DFT results

r2SCAN run on KCu₃P₃O₈F₆ [C2/c] finished: average volume per atom = 13.1 A^3/atom [lab value: volume 12.78 Å³/atom (120 K, diffraction)]
r²SCAN+U run on CrPaSb2O8 [Cmmm] finished: average volume per atom = 13.1 A^3/atom
r²SCAN+rVV10 run on CaLa3Se4 [Pm-3m] finished: average volume per atom = 27.7 A^3/atom
r2SCAN run on LaPd₄Sn₂ [I4/mcm] finished: average volume per atom = 20.0 A^3/atom
r2SCAN run on BaCu₂V₂O₈ [I-42d] finished: average volume per atom = 12.8 A^3/atom [lab value: volume 12.72 Å³/atom (diffraction)]
r²SCAN+rVV10 run on C₉H₄Cl₆O₄ [P2₁] finished: average volume per atom = 14.5 A^3/atom [lab value: volume 15.02 Å³/atom (173 K, diffraction)]
r²SCAN+U+rVV10 run on Cu5NiCl12 [C2/m] finished: average volume per atom = 20.8 A^3/atom
r2SCAN run on Sc₆Cu₅ [Immm] finished: average volume per atom = 18.1 A^3/atom
r2SCAN run on Nb₂Cu [Fmmm] finished: average volume per atom = 15.9 A^3/atom
r2SCAN run on Zr₅CuSn₃ [P6₃/mcm] finished: average volume per atom = 21.1 A^3/atom
r²SCAN+rVV10 run on SbSe₂ [R-3m] finished: average volume per atom = 26.7 A^3/atom
r2SCAN run on V₂CrFe [P4/mmm] finished: average volume per atom = 12.7 A^3/atom
r2SCAN run on Ca₄NiSn₈ [Pmm2] finished: average volume per atom = 26.2 A^3/atom
r2SCAN run on SrYRh₆B₄ [Pmmm] finished: average volume per atom = 13.3 A^3/atom
r²SCAN+rVV10 run on RhPCl₂ [P3m1] finished: average volume per atom = 19.7 A^3/atom
r2SCAN run on PdGa₂Al₈ [C2/m] finished: average volume per atom = 15.8 A^3/atom
r2SCAN run on Er₃Ru₄Ge₁₃ [Pm-3n] finished: average volume per atom = 18.0 A^3/atom
r²SCAN+rVV10 run on C₁₆H₈Cl₂N₆NiO₄ [P-1] finished: average volume per atom = 10.1 A^3/atom [lab value: volume 10.66 Å³/atom (298 K, diffraction)]
r²SCAN+rVV10 run on RbNaIn₂Br₈ [I-4m2] finished: average volume per atom = 38.9 A^3/atom
r²SCAN+rVV10 run on C4H8Cl2CuN2O4 [C2/c] finished: average volume per atom = 10.3 A^3/atom [lab value: volume 10.62 Å³/atom (150 K, diffraction)]
r²SCAN+rVV10 run on Sn₆AsTe₃S₂ [C2/m] finished: average volume per atom = 27.4 A^3/atom
r2SCAN run on Li₃GaH₆ [P2₁/c] finished: average volume per atom = 8.3 A^3/atom
r²SCAN+U run on CsRbNpBr₆ [P-31c] finished: average volume per atom = 44.0 A^3/atom
r²SCAN+rVV10 run on MnN2Br2 [C2/m] finished: average volume per atom = 24.2 A^3/atom
r²SCAN+rVV10 run on thallium difluorophosphate [Cmcm] finished: average volume per atom = 16.2 A^3/atom
r2SCAN run on NaLiS [Pnma] finished: average volume per atom = 17.0 A^3/atom
r2SCAN run on BaLaZnRuO6 [P1] finished: average volume per atom = 12.8 A^3/atom
r2SCAN run on MnCo₄Ga₃ [R-3m] finished: average volume per atom = 11.7 A^3/atom
r2SCAN run on TiNbAs [Pnma] finished: average volume per atom = 16.7 A^3/atom
r2SCAN run on LaPt₂Ga₂ [P4/nmm] finished: average volume per atom = 19.5 A^3/atom
r2SCAN run on Rh₂PtSb [P4/mmm] finished: average volume per atom = 15.5 A^3/atom
r2SCAN run on MgPdTe [F-43m] finished: average volume per atom = 21.4 A^3/atom